{"compound": "AgBO4Zn2", "space_group": "P21/c, #14", "method": "DFT-HSE06", "calculated lowest direct bandgap [eV]": 2.60, "calculated E_gap with SO coupling [eV]": 2.14, "density [g/cm^3]": 4.84, "energy relative to competing phases [meV per atom]": 50}
{"compound": "Zr2CoCuSn2", "space_group": "I-42d", "method": "DFT-r2SCAN", "calculated lowest direct bandgap [eV]": 0.77}
{"compound": "Gd2S3-type Y2O3", "space_group": "Pnma", "method": "DFT-HSE06", "calculated lowest direct bandgap [eV]": 4.27, "expt.": "Y2O3 (Ia-3): band gap 5.5 eV"}
{"compound": "N3SrW", "space_group": "P1, #1", "method": "DFT-HSE06", "calculated lowest direct bandgap [eV]": 2.27, "calculated E_gap with SO coupling [eV]": 1.96, "density [g/cm^3]": 7.27, "energy relative to competing phases [meV per atom]": 65}
{"compound": "K3O6RbTe2", "space_group": "P-3, #147", "method": "r2SCAN+rVV10", "calculated lowest direct bandgap [eV]": 4.20}
{"compound": "H2InRb", "space_group": "Cmcm, #63", "method": "DFT-HSE06", "calculated lowest direct bandgap [eV]": 1.57}
{"compound": "Rb2Te3", "space_group": "Pnma, #62", "method": "DFT-HSE06", "calculated lowest direct bandgap [eV]": 1.62, "calculated E_gap with SO coupling [eV]": 1.35}
{"compound": "magnesium ditantalate", "space_group": "P42/mnm, #136", "method": "PBE0", "calculated lowest direct bandgap [eV]": 5.26, "density [g/cm^3]": 7.82, "expt.": "optical gap 4.28 eV (at an unstated temperature, from the absorption edge in transmission, on a single crystal)"}